Calculated properties

Crystal & Symmetry & Functional & Remark & Net moment [μB per atom] & measured \\
\hline
rhombohedral perovskite BiAlO$_{3}$ & - & rev-vdW-DF2 & - & 0.00 & - \\
tetragonal NaZn$_{2}$InSe$_{4}$ & I$\bar{4}$2m & DFT (r2SCAN) & - & 0.00 & - \\
rhombohedral DySI & R$\bar{3}$m & DFT (PBE) & 4f moments left out & 0.00 & - \\
trigonal cesium hexafluorozirconate & P$\bar{3}$m1 & PBE0 & - & 0.00 & - \\
SrPd2Zn & R-3m & DFT (r2SCAN) & - & 0.00 & - \\
trigonal Rb$_{2}$TiVCl$_{6}$ & P$\bar{3}$m1 & r²SCAN+U+rVV10 & - & 0.00 & - \\
Si(CN)F3 & R3m & r²SCAN+D4 & - & 0.00 & - \\
orthorhombic uranium dioxide & Cmce & r²SCAN+U & - & 0.00 & - \\
rhombohedral strontium yttrium tantalate & R$\bar{3}$ & r²SCANh & - & 0.00 & - \\
hexagonal MgNiPt$_{2}$B & P$\bar{6}$2m & DFT (r2SCAN) & - & 0.00 & - \\
tetragonal CsI·2H$_{2}$O & P4mm & r²SCAN+rVV10 & - & 0.00 & - \\
LiLuS2 & P-3m1 & r²SCAN+rVV10 & - & 0.00 & - \\
monoclinic NaRuWO$_{6}$ & P2$_{1}$/m & r²SCAN+rVV10 & - & 0.00 & - \\
orthorhombic KAgSc$_{2}$Se$_{4}$ & Imma & DFT (r2SCAN) & - & 0.00 & - \\
orthorhombic MnCr$_{2}$O$_{6}$ & Pnnm & DFT (r2SCAN) & - & 0.11 & - \\
orthorhombic perovskite calcium iridate & - & r²SCAN+rVV10 & - & 0.20 & CaIrO3 (Cmcm): saturation moment per atom 0.008 μB (polycrystal, 5 K, SQUID magnetometry) \\